DFT results

r2SCAN+D3(BJ) gives Bi2Ge3O9 (P63/m) (-2.4% biaxial strain in the (11-20) plane) a c lattice constant of 9.617 Å, a D_calc of 6.496 g cm⁻³, an average nearest-neighbour interatomic distance of 1.792 Å, a min. O–1NN distance of 1.723 Å, a d_max from O to its first coordination shell of 1.790 Å and an εzz (z normal to the (112̄0) plane) of 1.338 %. In experiments on unstrained Bi2Ge3O9 (P63/m), a = 7.006, c = 9.786 Å (diffraction).

r2SCAN+SOC gives Pd₆AlSb (P4/mmm) a N(E) within ~0.4 eV of EF of 0.420 states/eV per atom.

GAM gives LaPd₄Zn (Cmmm) a cell volume per atom of 19.4 Å3/atom.

SevenNet-0 (machine-learned potential) predicts that BaCoO₂ (Cmme) (-0.75% biaxial strain in the (010) plane) has a cell volume per atom of 15.5 Å3/atom. As measured, unstrained BaCoO2 (P3121) has a volume of 16.62 Å³/atom (diffraction).

GGA-PBEsol gives MnPd2 (Cmcm) (on the lattice of MnFe2) a bulk modulus B0 of 777 GPa.

HSE06 predicts that MgTiGa₂ (P4/mmm) has a Debye temperature derived from elastic moduli of 463.4 K.

HSE06 gives Fr2KGaCl6 (Fm-3m) a calculated minimum direct energy gap of 4.811 eV and a median optical excitation energy of 11.38 eV.

r²SCAN gives ScSnN₂ (P4/mmm) a D_calc of 6.280 g cm⁻³, an average nearest-neighbour interatomic distance of 2.324 Å, a lattice parameter a of 3.287 Å, a c lattice constant of 4.692 Å and a mean bond length between the Sn site and its 6 nearest neighbours of 2.331 Å.